DFT results

| crystal | space group | case | theory | result | measured |
|---|---|---|---|---|---|
| NaBa4Bi3O | I4/mcm | +2% uniaxial strain along [001] | GGA-PBEsol | ⟨ε_⊥⟩ -0.614 % | - |
| CdFe2O4 | I41/amd | - | GGA-PBEsol | volume per atom 11.6 A^3/atom | - |
| orthorhombic SrCuO2 | - | under biaxial strain of -1.5% in the (001) plane | GGA-PBE | d_max from O to its first coordination shell 2.016 angstrom | - |
| sinoite (Si2N2O) | - | at 20 GPa | GGA-PBEsol | CBM effective mass 0.88 mₑ | - |
| Ba3SrTa2O9 | No. 164 | under biaxial strain of -1% in the (11-20) plane | SevenNet-l3i5 (machine-learned potential) | volume per atom 15.9 A^3/atom | unstrained Ba3SrTa2O9 (P63/mmc): volume = 16.34 Å³/atom (diffraction) |
| ordered Ba0.5Sr0.5O10 | No. 89 | under uniaxial strain of -2% in the [110] direction | PBE+D3(BJ) | ⟨ε_⊥⟩ 0.718 % | - |
| ordered Sn0.5Ge0.5 | No. 53 | under biaxial strain of -0.5% in the (001) plane | r²SCAN | lattice parameter along the a axis 4.293 angstrom; b 8.675 angstrom; c-axis length 6.125 angstrom; ρ 5.572 g/cc; average distance from each atom to its closest neighbor 2.565 angstrom; minimum distance from Sn to its nearest neighbors 2.648 angstrom | - |
| GeTe | - | ultrathin sheet, strained +0.5% along both in-plane axes | GGA-PBE | computed energy gap 0.68 eV | - |
| ZrTaCSi | No. 160 | at 16 GPa | GGA-PBE | volume per atom 14.0 A^3/atom | - |
| ordered AlTe0.5Se0.5 | No. 160 | - | optB88-vdW | computed minimum direct band gap 1.162 eV | - |
| PtP2 | No. 205 | lattice fixed to that of PtAs2 | GGA-PBEsol | CBM effective mass 0.14 mₑ | - |
| Sn2GeSiO8 | C2 | - | MACE-MPA-0+D3(BJ) (machine-learned potential) | frequency of the lowest Γ-point optical mode (negative values denote imaginary frequencies) 66.91 cm⁻¹ | - |